Calculated properties

Within PBE0, tetragonal bismuth oxychloride (space group P4/nmm, no. 129) (remark: without LO-TO splitting) is found to have a highest phonon wavenumber at q = 0 (without LO–TO splitting) of 508 cm^-1.
blue vitriol (CuSO4·5H2O) was studied in HSE06 hybrid DFT, where its Cu spin moment equals 0.81 Bohr magnetons.
L12 trinickel aluminide was studied in BEEF-vdW, where its formation energy equals -0.42 eV per atom. In the lab, it shows a formation enthalpy of -37.6 kcal/mol (Cu3Au type).
rock-salt europium monoxide was studied in B3LYP, where its second-order elastic constant C33 equals 173 GPa, its second-order elastic constant C44 equals 57.0 GPa and its second-order elastic constant C66 equals 57.0 GPa. In the lab, EuO (Fm-3m) shows a C44 of 54.2 GPa (78 K).
wurtzite-stannite Cu2CdGeS4 (space group Pmn21) was studied in SCAN, where its calculated min. direct gap equals 0.69 eV. As measured, it has a band gap of 2.05 eV (orthorhombic wurtzite-like, quoted from earlier experiment).
Within r2SCAN meta-GGA, BaGa4Se7 (space group Pc) is found to have a cohesive energy per atom of 3.63 eV per atom.
O'3-sodium nickel oxide was studied in B3LYP, where its bulk modulus B equals 120 GPa. Measurements on it find a bulk modulus of 119.6 GPa (monoclinic Jahn-Teller distorted layered, 290 K, high-pressure neutron powder diffraction).
Cr3Si (space group Pm-3n) was studied in HSE06 hybrid DFT, where its modulus of elasticity in shear (isotropic) equals 71.2 GPa, its E_iso equals 171 GPa and its polycrystalline Poisson's ratio ν equals 0.205. As measured, it has a shear modulus of 137 GPa, a Young's modulus of 351 GPa and a Poisson's ratio of 0.286.
Within DFT (PBE), molybdenum tribromide (space group Pmmn, no. 59) is found to have a volume per atom of 37.3 Å^3/atom. In the lab, MoBr3 (Pmmn) shows a volume of 28.53 Å³/atom (diffraction).
pyrite-type platinum diantimonide (space group Pa-3, no. 205) was studied in BEEF-vdW, where its modulus of elasticity in shear (isotropic) equals 48.8 GPa, its E_iso equals 124 GPa, its polycrystalline Poisson's ratio ν equals 0.273, its second-order elastic constant C11 equals 186 GPa, its second-order elastic constant C12 equals 43.5 GPa and its second-order elastic constant C13 equals 43.5 GPa. Experimentally, it has a C11 of 260 GPa (pyrite, single crystal, 298 K, ultrasonic pulse-echo) and a C12 of 68 GPa (pyrite, single crystal, 298 K, ultrasonic pulse-echo).
brucite magnesium hydroxide was studied in MS2, where its bulk modulus B equals 52 GPa. Measurements on it find a bulk modulus of 39.6 GPa (brucite (CdI2-type, trigonal), 300 K, synchrotron powder X-ray diffraction under pressure).
Within RPBE, zircon gadolinium vanadate is found to have a lattice parameter a of 7.364 angstrom and a cell length c of 6.419 angstrom. Measurements on it find a = 7.218, c = 6.356 Å (zircon, X-ray powder diffraction).